{"formula": "Ca₂SbNbO₆", "sg": "P4/mmm, #123", "xc": "MACE-MPA-0 (machine-learned potential)", "remark": "without LO-TO splitting", "top zone-centre optical mode [cm-1]": 569}
{"formula": "ordered CdS₀.₅Te₀.₅", "sg": "P3m1, #156", "xc": "DFT (PBEsol)", "Hill-averaged shear modulus GH [GPa]": 14.10, "VRH-averaged elastic modulus E [GPa]": 38.57, "C11 [GPa]": 67.81, "C12 [GPa]": 40.35, "C13 [GPa]": 34.87, "C33 [GPa]": 80.59}
{"formula": "wurtzite InSb", "case": "+2.4% biaxial strain parallel to (11-20)", "xc": "PET-OMAD-S+D3(BJ) (machine-learned potential)", "frequency of the lowest Γ-point optical mode (negative values denote imaginary frequencies) [cm-1]": 30.10}
{"formula": "PdZnAl₆", "sg": "Pmmm, #47", "xc": "DFT (PBE)", "computed bandgap [eV]": 0.0}
{"formula": "Zr₃Si₃N₈", "sg": "P-6, #174", "xc": "PET-OMat-S (machine-learned potential)", "bulk modulus B [GPa]": 128}
{"formula": "ordered VGe₀.₂₅Sn₀.₇₅", "sg": "P2/m, #10", "xc": "r2SCAN meta-GGA", "remark": "doubtful", "magnetic moment [Bohr magnetons per atom]": 0.1}
{"formula": "CaCd₂Sb₂", "sg": "P-3m1, #164", "xc": "DFT (PBEsol)", "V/N [Å3/atom]": 28, "measured": "volume 28.44 Å³/atom (diffraction)"}
{"formula": "TaW₂MoS₈", "sg": "P3m1, #156", "xc": "GFN1-xTB (tight binding)", "remark": "doubtful: it relaxed to a cell whose proportions differ from the given one's by over 8%", "V/N [Å3/atom]": 17}